{"formula": "LaMgZn2", "sg": "Amm2", "xc": "r²SCAN", "density [g/cm³]": 5.202, "mean distance to the nearest neighbour [Å]": 2.764, "lattice constant a [Å]": 4.454, "lattice constant b [Å]": 3.830, "lattice constant c [Å]": 11.00, "mean distance from the La site to its 7 nearest neighbours [Å]": 3.115}
{"formula": "SiSeSF5", "sg": "Cm", "xc": "r2SCAN+D3(BJ)", "density [g/cm³]": 3.245, "mean distance to the nearest neighbour [Å]": 1.813, "lattice constant a [Å]": 13.22, "lattice constant b [Å]": 3.451, "lattice constant c [Å]": 5.270, "β of the conventional cell [°]": 94.89}
{"formula": "MgCd4Te3S2", "sg": "Cm", "xc": "r²SCAN", "density [g/cm³]": 5.003, "mean distance to the nearest neighbour [Å]": 2.614, "lattice constant a [Å]": 22.98, "lattice constant b [Å]": 4.438, "lattice constant c [Å]": 6.220, "β of the conventional cell [°]": 105.5}
{"formula": "B7NSb6", "sg": "I-4m2", "xc": "r²SCAN", "density [g/cm³]": 5.982, "mean distance to the nearest neighbour [Å]": 2.181, "lattice constant a [Å]": 3.598, "lattice constant c [Å]": 35.18, "mean distance from the Sb site to its 4 nearest neighbours [Å]": 2.235}
{"formula": "CaLaZn2As2", "sg": "P-3m1", "xc": "r²SCAN", "density [g/cm³]": 5.663, "mean distance to the nearest neighbour [Å]": 2.684, "lattice constant a [Å]": 4.152, "lattice constant c [Å]": 9.025, "mean distance from the Zn site to its 3 nearest neighbours [Å]": 2.492}
{"formula": "Cu5Sn", "sg": "P2/m", "xc": "r²SCAN", "density [g/cm³]": 9.188, "mean distance to the nearest neighbour [Å]": 2.546, "mean distance from Sn to its 12 nearest neighbours [Å]": 2.693}
{"formula": "Ca2MoCuN2", "sg": "Pmmm", "xc": "r²SCAN", "density [g/cm³]": 4.502, "mean distance to the nearest neighbour [Å]": 2.115, "lattice constant a [Å]": 3.644, "lattice constant b [Å]": 3.922, "lattice constant c [Å]": 6.907, "mean distance from the Mo site to its 2 nearest neighbours [Å]": 1.961}
{"formula": "Sn5C3Si2", "sg": "Cm", "xc": "r²SCAN", "density [g/cm³]": 5.634, "mean distance to the nearest neighbour [Å]": 2.100, "lattice constant a [Å]": 12.61, "lattice constant b [Å]": 3.833, "lattice constant c [Å]": 9.387, "β of the conventional cell [°]": 117.0}
{"formula": "Ag2BiGaTe4", "sg": "I-4", "xc": "r²SCAN", "density [g/cm³]": 6.049, "mean distance to the nearest neighbour [Å]": 2.736, "lattice constant a [Å]": 6.519, "lattice constant c [Å]": 12.98, "mean distance from the Te site to its 4 nearest neighbours [Å]": 2.826}
{"formula": "Sr2RuInO6", "sg": "Fm-3m", "xc": "r²SCAN", "remark": "not the ground state", "density [g/cm³]": 6.147, "mean distance to the nearest neighbour [Å]": 2.136, "lattice constant a [Å]": 8.074, "mean distance from the In site to its 6 nearest neighbours [Å]": 2.102}
{"formula": "Ag3Ga", "sg": "Pm-3m", "xc": "r²SCAN", "density [g/cm³]": 9.634, "mean distance to the nearest neighbour [Å]": 2.883, "lattice constant a [Å]": 4.077, "mean distance from the Ag site to its 12 nearest neighbours [Å]": 2.883}
{"formula": "Ca2MgNSb", "sg": "P4/mmm", "xc": "r²SCAN", "density [g/cm³]": 3.842, "mean distance to the nearest neighbour [Å]": 2.496, "lattice constant a [Å]": 4.912, "lattice constant c [Å]": 4.303, "mean distance from the Sb site to its 12 nearest neighbours [Å]": 3.334}
{"formula": "Rb2HgSe2", "sg": "I4/mmm", "xc": "GGA-PBEsol", "density [g/cm³]": 4.273, "mean distance to the nearest neighbour [Å]": 2.819, "lattice constant a [Å]": 4.918, "mean distance from the Rb site to its 5 nearest neighbours [Å]": 3.470}
{"formula": "HfVInC", "sg": "P-3m1", "xc": "r²SCAN", "density [g/cm³]": 9.516, "mean distance to the nearest neighbour [Å]": 2.350, "lattice constant a [Å]": 3.205, "lattice constant c [Å]": 13.97, "mean distance from the Hf site to its 3 nearest neighbours [Å]": 2.233}
{"formula": "SrMgO2", "sg": "P3121", "xc": "r²SCAN", "density [g/cm³]": 3.906, "mean distance to the nearest neighbour [Å]": 2.070, "lattice constant a [Å]": 5.693, "lattice constant c [Å]": 6.540, "mean distance from the Sr site to its 4 nearest neighbours [Å]": 2.505}
{"formula": "ScZrIr2", "sg": "Fm-3m", "xc": "GGA-PBEsol", "density [g/cm³]": 12.78, "mean distance to the nearest neighbour [Å]": 2.801, "lattice constant a [Å]": 6.468, "mean distance from the Ir site to its 8 nearest neighbours [Å]": 2.801}
{"formula": "K4InI3Br2", "sg": "C2/m", "xc": "r²SCAN", "density [g/cm³]": 3.282, "mean distance to the nearest neighbour [Å]": 3.359, "lattice constant a [Å]": 15.39, "lattice constant b [Å]": 6.904, "lattice constant c [Å]": 10.90, "β of the conventional cell [°]": 134.8}
{"formula": "ScInN", "sg": "R-3m", "xc": "r²SCAN", "density [g/cm³]": 4.920, "mean distance to the nearest neighbour [Å]": 2.465, "lattice constant a [Å]": 3.581, "lattice constant c [Å]": 31.70, "mean distance from the N site to its 4 nearest neighbours [Å]": 2.096}
{"formula": "TiSSe", "sg": "P21/m", "xc": "r2SCAN+rVV10", "density [g/cm³]": 4.224, "mean distance to the nearest neighbour [Å]": 2.453, "lattice constant a [Å]": 5.980, "lattice constant b [Å]": 3.473, "lattice constant c [Å]": 6.017, "β of the conventional cell [°]": 90.86}
{"formula": "YZnAsO", "sg": "P4/nmm", "experiment": "a = 3.942, c = 8.84 Å (single crystal, single-crystal X-ray diffraction)", "xc": "r²SCAN", "density [g/cm³]": 5.907, "mean distance to the nearest neighbour [Å]": 2.394, "lattice constant a [Å]": 3.940, "lattice constant c [Å]": 8.881, "mean distance from the As site to its 4 nearest neighbours [Å]": 2.540}
{"formula": "MgCu3B", "sg": "Pm-3m", "xc": "r²SCAN", "density [g/cm³]": 6.016, "mean distance to the nearest neighbour [Å]": 2.147, "lattice constant a [Å]": 3.965, "mean distance from the Cu site to its 2 nearest neighbours [Å]": 1.982}
{"formula": "CaPb2BrCl5", "sg": "Cm", "xc": "r2SCAN+rVV10", "density [g/cm³]": 4.452, "mean distance to the nearest neighbour [Å]": 2.797, "lattice constant a [Å]": 16.55, "lattice constant b [Å]": 4.287, "lattice constant c [Å]": 7.490, "β of the conventional cell [°]": 92.46}
{"formula": "Y3Pt2CuAl3", "sg": "P-62m", "xc": "r²SCAN", "density [g/cm³]": 7.612, "mean distance to the nearest neighbour [Å]": 2.747, "lattice constant a [Å]": 7.187, "lattice constant c [Å]": 3.909, "mean distance from the Pt site to its 9 nearest neighbours [Å]": 2.881}
{"formula": "HfV5Sn2", "sg": "P-4m2", "xc": "r²SCAN", "density [g/cm³]": 8.631, "mean distance to the nearest neighbour [Å]": 2.500, "lattice constant a [Å]": 5.103, "lattice constant c [Å]": 4.954, "mean distance from the Hf site to its 2 nearest neighbours [Å]": 2.477}